compound; symmetry; system; theory; remark; result; expt.
WCo₇; Fm-3m; -; PET-OMat-S (machine-learned potential); -; energy of formation 0.07 eV per atom; -
tetragonal SnTiO₃; -; -; GGA-PBEsol; -; theoretical band gap 0.88 eV; SnTiO3 (R-3): band gap 1.82 eV (powder, diffuse reflectance)
Cu₂SnSTe₂; P3m1; -; MACE-MPA-0 (machine-learned potential); -; volume 21.8 Å³ per atom; -
V₂Ni₇; C2/m; -; SevenNet-l3i5 (machine-learned potential); -; "shear modulus (Hill average) 46.73 GPa; Young's modulus (Hill average) 130.4 GPa; Poisson's ratio (Hill average) 0.395; longitudinal speed of sound in a polycrystal 5.635 km/s; transverse speed of sound in a polycrystal 2.350 km/s; elastic Debye temperature 354.0 K"; -
Cr₂Os; Fd-3m; -; GGA-PBEsol; -; energy of formation 0.00 eV per atom; -
RhPdIn₂; P4/mmm; initial structure: P4/mmm, variant 1; LDA; -; density of states within about 0.4 eV of the Fermi level 0.435 states/eV per atom; -
AlSBr; R3m; -; rev-vdW-DF2; -; energy of formation -1.27 eV per atom; -
ZrIr₂Pd; P4/mmm; -; r²SCAN; -; "density of states within about 0.2 eV of the Fermi level 0.625 states/eV per atom; mean Fermi velocity 4.914 10⁵ m/s; shear modulus (Hill average) 134.5 GPa; Young's modulus (Hill average) 342.9 GPa; elastic constant C11 392.8 GPa; elastic constant C12 172.4 GPa"; -
K2BaTa2O7; I4/mmm; on the lattice of K2SrTa2O7; DD-RSH-CAM; -; theoretical band gap 5.09 eV; -
BeHgZn₂S₃Se; Cm; -; GGA-PBEsol; -; bulk modulus 70 GPa; -
SrScSb; I4/mmm; -; r²SCAN; -; density of states within about 0.2 eV of the Fermi level 1.107 states/eV per atom; -
Mg₂CdY₃Cu₃; Amm2; -1.5% (001) biaxial strain; HSE; -; "density of states within about 0.2 eV of the Fermi level 0.632 states/eV per atom; energy relative to the unstrained cell 3.208 meV/atom; mean in-plane stress, positive in tension -1.537 GPa"; -
MgLuCu₂; Cmcm; -; r²SCAN; -; theoretical band gap 0.00 eV; -
ZrFeSi; P4/nmm; -; r2SCAN+rVV10; -; density of states within about 0.2 eV of the Fermi level 0.454 states/eV per atom; -
Mg₂Cd₄Se₂S₃Te; Cm; under +5.4% shear between [100] and [010]; r²SCAN; -; mean electron mass 0.16 electron masses; -
Nb₃MoCu₂Al₆; P3m1; under +4.5% shear between [11-20] and [0001]; r2SCAN-L; -; density of states within about 0.4 eV of the Fermi level 0.340 states/eV per atom; -
Fr₃HF₂; P-3m1; -; GGA-PBEsol; -; mean electron mass 0.36 electron masses; -
C₂₈H₁₂F₄N₄O₂S₂; P-1; -; r2SCAN+D3(BJ); doubtful: two programs disagree under rVV10; mean electron mass 1.85 electron masses; -
SrTeO₃; P2₁/c; -; HSE; -; theoretical band gap 4.99 eV; -
CdHgSSe; Ima2; +1% (001) biaxial strain; B3LYP; -; theoretical smallest direct gap 1.115 eV; -
Li2LaSi2; P4/mmm; -; r²SCAN; -; "density 3.353 g/cm³; mean distance to the nearest neighbour 2.672 Å; lattice constant a 4.209 Å; lattice constant c 5.843 Å; mean distance from the Li site to its 8 nearest neighbours 2.856 Å"; -
white tin (Sn); -; -; optB86b-vdW; -; "density of states within about 0.2 eV of the Fermi level 0.485 states/eV per atom; mean Fermi velocity 12.54 10⁵ m/s"; -
NaBrF₂; R-3m; pressurized to 15 GPa; r²SCAN; -; theoretical smallest direct gap 1.006 eV; -
Nb₂MnIn; P4/mmm; -; MACE-MPA-0 (machine-learned potential); -; "elastic constant C44 35.92 GPa; Poisson's ratio (Hill average) 0.387; longitudinal speed of sound in a polycrystal 4.542 km/s; transverse speed of sound in a polycrystal 1.954 km/s; elastic Debye temperature 253.3 K"; -